Compound & Space group & System & measured & Theory & Remark & Result \\
\hline
Co4 Fe3 Si1 & I4/mmm, tetragonal & - & - & r2SCAN & - & volume 11.2 Å³ per atom \\
zinc-blende mercury selenide & F$\bar{4}$3m, cubic & (210) surface & - & r2SCAN+rVV10 & perhaps lowered by a distortion & surface formation energy 0.34 J/m2 \\
Al2 Te6 Zn3 & R3, rhombohedral & - & - & DD-r2SCANH with spin-orbit coupling & - & offset of the lowest direct gap above the band gap computed with DD-r²SCANH 0.11 eV \\
La1 Ni2 Si1 & Cmcm, orthorhombic & (010) surface, sites: 2 & - & RPA, on RPBE's structures & - & E$_{ads}$^RPA(CO) -1.29 eV \\
Au1 O8 Rb1 Se2 & C2/m, monoclinic & - & volume 15.55 Å³/atom (diffraction) & optB86b-vdW & - & volume 15.7 Å³ per atom \\
ordered Hf$_3$Sn$_{0.125}$Si$_{1.875}$ & Imm2, orthorhombic & isolated Sn solute atom & - & r2SCAN & - & dopant heat of solution ΔH$_{sol}$ 0.35 eV; dissolution energy per dopant atom at saturation 0.80 eV; volume change per dopant atom 10.4 Å³; vacancy–solute binding energy E$_b$ 0.50 eV \\
C1 Ge1 Mn2 & P6$_3$/mmc, hexagonal & - & - & r2SCAN+rVV10 & - & E$_{surf}$ for the lowest-energy termination of the most easily formed face 1.68 J/m2; Φ (lowest-energy face, lowest-energy termination) 4.33 eV \\
MgCdTe2 & P-4m2 & (100) surface, against: CdTe & - & r2SCAN+rVV10 & - & IE (semilocal DFT) 5.85 eV; depth of the conduction band minimum below the vacuum level in semilocal DFT 3.88 eV \\
Ba8 Bi4 O17 & Cm, monoclinic & (100) surface & - & r2SCAN & may be polar & surface formation energy 0.77 J/m2 \\
Ca1 La2 O2 & I4/mmm, tetragonal & - & - & r2SCAN & - & compression modulus 29 GPa \\
Bi1 Ge3 Li1 Te5 & R3m, rhombohedral & - & - & r2SCAN & no self-trapped carrier was found & self-trapping energy E$_{ST}$ of a hole 0.00 eV \\
Ag1 Br3 Pb1 & R3c, rhombohedral & (02$\bar{2}$1) surface & - & r2SCAN+rVV10 & perhaps lowered by a distortion & surface formation energy 0.30 J/m2 \\
Ir3 Si4 Y2 & Cmce, orthorhombic & - & - & r2SCAN & - & net spin moment 0.00 Bohr magnetons per atom \\
chalcopyrite copper aluminum diselenide & - & - & density 4.7 g/cm³ (chalcopyrite) & r2SCAN & - & crystallographic density D$_x$ 4.77 g/cm³; formation energy with respect to competing phases -37 meV per atom; atomization energy per atom 3.89 eV atom⁻¹ \\
Ba3 O7 Ti2 & I4/mmm, tetragonal & (001) surface & - & r2SCAN+rVV10 & - & ionization potential (IP) 3.43 eV \\
cubic double perovskite strontium aluminum niobate & - & - & - & r2SCAN+rVV10 & - & E$_{form}$ -3.38 eV atom⁻¹ \\
Cr5 V4 & I4/mmm, tetragonal & - & - & r2SCAN & - & net spin moment 0.00 Bohr magnetons per atom \\
In6WO12 & R-3 & - & - & r2SCAN & - & single-particle level of the hole polaron measured from the VBM 2.03 eV; self-trapping energy E$_{ST}$ of a hole 0.79 eV; energy level above the VBM of a hole self-trapped on O 2.03 eV \\
antiperovskite Ce$_3$AlN & - & - & - & r2SCAN & - & crystallographic density D$_x$ 6.39 g/cm³; formation energy with respect to competing phases -25 meV per atom; atomization energy per atom 4.94 eV atom⁻¹; N(E$_F$) 0.87 per eV per atom \\
Nb2 O4 Sr1 & Pbcm, orthorhombic & (010) surface, sites: 1 & - & RPA, on RPBE's structures & - & adsorption energy ΔE$_{ads}$ of H at the random-phase approximation (RPA) level 0.22 eV \\
Sc3AsS2 & Immm & - & - & r2SCAN & - & volume 18.6 Å³ per atom \\
Cd1 Pt2 & I4$_1$/amd, tetragonal & (118) surface & - & RPBE & - & surface formation energy 0.97 J/m2 \\
La3 O1 Si2 & Cmmm, orthorhombic & - & - & r2SCAN+rVV10 & - & compression modulus 82 GPa \\
Sr3Ni6Sb4As2 & Immm & - & - & r2SCAN & - & E$_{form}$ -0.62 eV atom⁻¹ \\
F1 Mo1 O4 Tm1 & P2$_1$/c, monoclinic & (10$\bar{2}$) surface & - & r2SCAN & - & r2SCAN molecular adsorption energy of H$_2$ -0.12 eV \\
Al1 Sb1 Te1 Zn1 & R3m, rhombohedral & (11$\bar{2}$0) surface & - & r2SCAN & on (11−20), nearest to Al & r2SCAN H$_2$(g) dissociative chemisorption barrier 0.977 eV; r²SCAN transition state energy for dissociative chemisorption of H$_2$ 0.98 eV \\
Al2 In1 N3 & Cmc2$_1$, orthorhombic & - & - & HSE06 & - & calculated bandgap 3.55 eV \\
Cu1 Pb1 Se3 Tb1 & Pnma, orthorhombic & - & - & r2SCAN+rVV10 & 4f levels left out & calculated bandgap 1.49 eV \\
As1 Mg1 P1 Sn1 & I2$_1$2$_1$2$_1$, orthorhombic & Ga dopant on a Sn site & - & the study of a defect (r2SCAN+rVV10, against HSE06's band edges) & - & formation energy of the defect with the Fermi level at mid-gap, under growth conditions that favour it 0.72 eV \\
Dy6 O36 Pr17 Y1 & P1, triclinic & - & - & r2SCAN & - & volume 16.9 Å³ per atom \\
B24 In1 Ru15 & P3m1, trigonal & - & - & r2SCAN & - & compression modulus 295 GPa \\
In31 S16 Sn16 W1 & P2, monoclinic & - & - & r2SCAN+rVV10 & - & G 17 GPa; E 45 GPa \\